Simulation summary

Si2 Ti1 [Fm-3m, cubic]; PET-OMat-S (machine-learned potential); cell volume per atom 17.4 A^3/atom; vs expt.: Si2 Ti1 (Fddd): volume = 14.14 Å³/atom (diffraction)